Calculated properties

compound & space group & case & method & remark & result & experiment \\
\hline
MgMnTeO₆ & P312 & - & r²SCAN & not the ground state & a 4.965 Å; c-axis lattice parameter 4.535 Å & - \\
intermetallic Zr₃NbAl₁₂ & P4mm & - & r²SCAN & - & a 3.971 Å; c-axis lattice parameter 17.09 Å & - \\
intermetallic FeCo₄Al₃ & P4/mmm & - & GGA-PBEsol & - & a 2.826 Å; c-axis lattice parameter 11.25 Å; crystal density 6.885 g/cc; average nearest-neighbor distance 2.434 Å; shortest interatomic distance 2.410 Å & - \\
ordered Zr₀.₅Ti₀.₅Te₂ & P2/m & - & r2SCAN+rVV10 & - & a 6.642 Å; b lattice parameter 3.891 Å; c-axis lattice parameter 6.750 Å & c = 6.55 Å (X-ray diffraction, on the paper's own axes) \\
tetragonal PbTiO3 & P4mm & Si substituting for O (1-fold site), 1 in 18 & HSE06 & - & a 3.804 Å; c-axis lattice parameter 5.017 Å; d_avg (doped site to nearest atom) 2.418 Å; atomic volume change ΔΩ/Ω0 6.963 % & - \\
intermetallic RuIr₃ & P6₃/mmc & - & GGA-PBEsol & - & a 5.429 Å; c-axis lattice parameter 4.353 Å & - \\
ordered Hf₀.₇₅Ti₀.₂₅Se₂ & P3̄m1 & - & r2SCAN+D3(BJ) & - & a 3.706 Å; c-axis lattice parameter 24.62 Å & - \\
InAl3N3P & P3m1 & - & r²SCAN & - & a 3.379 Å; c-axis lattice parameter 11.24 Å & - \\
intermetallic NbRh & P4/mmm & Pd at the Rh position, 12.5% Pd & r²SCAN & - & a 2.842 Å; c-axis lattice parameter 3.882 Å; average bond length at the dopant site (12 nearest neighbors) 2.823 Å; atomic volume change ΔΩ/Ω0 0.267 % & - \\
intermetallic NbPt₉Ga₂ & P4/mmm & Ge at the Ga position, 1 in 4 & r²SCAN & - & a 3.952 Å; c-axis lattice parameter 11.76 Å; average bond length at the dopant site (12 nearest neighbors) 2.806 Å; atomic volume change ΔΩ/Ω0 0.661 % & - \\
Y2VO5 & C2/c & In substituting for V, 1 in 4 & HSE06 & - & a 15.20 Å; b lattice parameter 6.894 Å; c-axis lattice parameter 10.37 Å; average bond length at the dopant site (4 nearest neighbors) 2.020 Å; atomic volume change ΔΩ/Ω0 2.385 % & - \\
potassium neodymium sulfide (KNdS₂) & R3̄m & - & GGA-PBEsol & - & a 4.120 Å; c-axis lattice parameter 21.66 Å; crystal density 3.873 g/cc; average nearest-neighbor distance 2.898 Å; Nd–neighbour distance averaged over the 6 closest atoms 2.799 Å & a = 4.163, c = 21.9 Å (301 K, diffraction) \\